{"compound": "Sr6MgFe2WO14", "space_group": "P4", "method": "r2SCAN+U", "remark": "the magnetic order is undecided", "maximum magnetic moment on an individual atom [Bohr magnetons]": 3.68, "saturation magnetization [T]": 0.30, "energy of the lowest non-ferromagnetic order relative to the ferromagnetic state [meV per magnetic atom]": 0.0}
{"compound": "Nb2MnFeSi2", "space_group": "Pmc2_1, No. 26", "method": "r2SCAN", "maximum magnetic moment on an individual atom [Bohr magnetons]": 2.75, "saturation magnetization [T]": 0.00, "Fermi-level spin polarization magnitude [%]": 0.00, "energy of the lowest non-ferromagnetic order relative to the ferromagnetic state [meV per magnetic atom]": -23}
{"compound": "Co2B (dicobalt boride)", "space_group": "Fddd, No. 70", "method": "r2SCAN", "maximum magnetic moment on an individual atom [Bohr magnetons]": 1.47, "saturation magnetization [T]": 1.24, "Fermi-level spin polarization magnitude [%]": 59, "energy of the lowest non-ferromagnetic order relative to the ferromagnetic state [meV per magnetic atom]": 61, "observed": "Co2B (Al2Cu type, I4/mcm): saturation moment per atom 0.507 μB (bulk magnetic measurements); Co2B (I4/mcm): ordered moment 0.81 μB (single crystal, for Co, magnetometry)"}
{"compound": "Cu6SnO8", "space_group": "Fm-3m", "method": "r2SCAN+U+rVV10", "maximum magnetic moment on an individual atom [Bohr magnetons]": 0.62, "saturation magnetization [T]": 0.00, "energy of the lowest non-ferromagnetic order relative to the ferromagnetic state [meV per magnetic atom]": -50}
{"compound": "MnAu3Sn4", "space_group": "P6_3mc, No. 186", "method": "r2SCAN", "remark": "the magnetic order is undecided", "maximum magnetic moment on an individual atom [Bohr magnetons]": 4.31, "saturation magnetization [T]": 0.00, "Fermi-level spin polarization magnitude [%]": 0.00, "energy of the lowest non-ferromagnetic order relative to the ferromagnetic state [meV per magnetic atom]": -2}
{"compound": "Nb3WSe8", "space_group": "Cm, No. 8", "method": "r2SCAN+rVV10", "remark": "the magnetic order is undecided", "maximum magnetic moment on an individual atom [Bohr magnetons]": 0.47, "saturation magnetization [T]": 0.04, "Fermi-level spin polarization magnitude [%]": 90, "energy of the lowest non-ferromagnetic order relative to the ferromagnetic state [meV per magnetic atom]": 0.0}
{"compound": "YWO4", "space_group": "P2/c, No. 13", "method": "r2SCAN", "maximum magnetic moment on an individual atom [Bohr magnetons]": 0.33, "saturation magnetization [T]": 0.00, "energy of the lowest non-ferromagnetic order relative to the ferromagnetic state [meV per magnetic atom]": -14}
{"compound": "BiCuF8", "space_group": "P-1, No. 2", "method": "HSE06+D3", "remark": "the magnetic order is undecided", "maximum magnetic moment on an individual atom [Bohr magnetons]": 1.30, "saturation magnetization [T]": 0.08, "energy of the lowest non-ferromagnetic order relative to the ferromagnetic state [meV per magnetic atom]": 0.0}
{"compound": "LiCrF6", "space_group": "R-3, No. 148", "method": "r2SCAN+U", "remark": "the magnetic order is undecided", "maximum magnetic moment on an individual atom [Bohr magnetons]": 0.87, "saturation magnetization [T]": 0.13, "energy of the lowest non-ferromagnetic order relative to the ferromagnetic state [meV per magnetic atom]": 1}
{"compound": "GdAl23Si6O48", "space_group": "Pm, No. 6", "method": "PBE0", "remark": "the magnetic order is undecided", "maximum magnetic moment on an individual atom [Bohr magnetons]": 6.81, "saturation magnetization [T]": 0.11}
{"compound": "Gd2MnN3", "space_group": "Immm, No. 71", "method": "r2SCAN", "maximum magnetic moment on an individual atom [Bohr magnetons]": 6.86, "saturation magnetization [T]": 0.00, "energy of the lowest non-ferromagnetic order relative to the ferromagnetic state [meV per magnetic atom]": -83}
{"compound": "MnTi3O8", "space_group": "P-4m2", "method": "HSE06", "remark": "the magnetic order is undecided", "maximum magnetic moment on an individual atom [Bohr magnetons]": 2.61, "saturation magnetization [T]": 0.26, "energy of the lowest non-ferromagnetic order relative to the ferromagnetic state [meV per magnetic atom]": 0.0}
{"compound": "VW8O25", "space_group": "P2, No. 3", "method": "r2SCAN", "remark": "the magnetic order is undecided", "maximum magnetic moment on an individual atom [Bohr magnetons]": 0.75, "saturation magnetization [T]": 0.03, "Fermi-level spin polarization magnitude [%]": 31, "energy of the lowest non-ferromagnetic order relative to the ferromagnetic state [meV per magnetic atom]": -1}
{"compound": "TiVSbO6", "space_group": "P4_2nm, No. 102", "method": "r2SCAN+U", "maximum magnetic moment on an individual atom [Bohr magnetons]": 1.51, "saturation magnetization [T]": 0.00, "energy of the lowest non-ferromagnetic order relative to the ferromagnetic state [meV per magnetic atom]": -8}
{"compound": "MgCrTi2N4", "space_group": "I-4m2, No. 119", "method": "r2SCAN", "maximum magnetic moment on an individual atom [Bohr magnetons]": 2.21, "saturation magnetization [T]": 0.32, "Fermi-level spin polarization magnitude [%]": 65, "energy of the lowest non-ferromagnetic order relative to the ferromagnetic state [meV per magnetic atom]": 50}
{"compound": "ZnTi4Se8I", "space_group": "R3m, No. 160", "method": "r2SCAN+rVV10", "remark": "the magnetic order is undecided", "maximum magnetic moment on an individual atom [Bohr magnetons]": 0.29, "saturation magnetization [T]": 0.02, "Fermi-level spin polarization magnitude [%]": 36, "energy of the lowest non-ferromagnetic order relative to the ferromagnetic state [meV per magnetic atom]": 1}
{"compound": "Co3NiCu8", "space_group": "P3m1, No. 156", "method": "r2SCAN", "remark": "the magnetic order is undecided", "maximum magnetic moment on an individual atom [Bohr magnetons]": 1.98, "saturation magnetization [T]": 0.53, "Fermi-level spin polarization magnitude [%]": 43, "energy of the lowest non-ferromagnetic order relative to the ferromagnetic state [meV per magnetic atom]": 1}
{"compound": "UZrC2", "space_group": "P4/mmm, No. 123", "method": "r2SCAN", "maximum magnetic moment on an individual atom [Bohr magnetons]": 0.71, "saturation magnetization [T]": 0.00, "Fermi-level spin polarization magnitude [%]": 0.00, "energy of the lowest non-ferromagnetic order relative to the ferromagnetic state [meV per magnetic atom]": -25.3}
{"compound": "CrSe2 (chromium diselenide)", "space_group": "Fd-3m, No. 227", "method": "r2SCAN+rVV10", "maximum magnetic moment on an individual atom [Bohr magnetons]": 2.67, "saturation magnetization [T]": 0.44, "Fermi-level spin polarization magnitude [%]": 58, "energy of the lowest non-ferromagnetic order relative to the ferromagnetic state [meV per magnetic atom]": 31}
{"compound": "NiSnO3", "space_group": "Ibca", "method": "HSE06", "maximum magnetic moment on an individual atom [Bohr magnetons]": 1.72, "saturation magnetization [T]": 0.00, "energy of the lowest non-ferromagnetic order relative to the ferromagnetic state [meV per magnetic atom]": -8}
{"compound": "CrTi2O5", "space_group": "Cmcm, No. 63", "method": "r2SCAN", "maximum magnetic moment on an individual atom [Bohr magnetons]": 2.45, "saturation magnetization [T]": 0.51, "energy of the lowest non-ferromagnetic order relative to the ferromagnetic state [meV per magnetic atom]": 15}
{"compound": "Fe2CrO4", "space_group": "P4122", "method": "r2SCAN+U", "remark": "the magnetic order is undecided", "maximum magnetic moment on an individual atom [Bohr magnetons]": 3.97, "saturation magnetization [T]": 0.31, "energy of the lowest non-ferromagnetic order relative to the ferromagnetic state [meV per magnetic atom]": -75.8, "observed": "Fe2CrO4 (spinel, Fd-3m): saturation moment per atom 0.343 μB (4 K)"}
{"compound": "Mg8Ni15RhO24", "space_group": "Cmm2", "method": "r2SCAN+U", "maximum magnetic moment on an individual atom [Bohr magnetons]": 1.67, "saturation magnetization [T]": 0.03, "energy of the lowest non-ferromagnetic order relative to the ferromagnetic state [meV per magnetic atom]": -66}
{"compound": "Sc2FeCo5B2", "space_group": "P4/mbm, No. 127", "method": "r2SCAN", "maximum magnetic moment on an individual atom [Bohr magnetons]": 3.10, "saturation magnetization [T]": 0.52, "Fermi-level spin polarization magnitude [%]": 28, "energy of the lowest non-ferromagnetic order relative to the ferromagnetic state [meV per magnetic atom]": 14}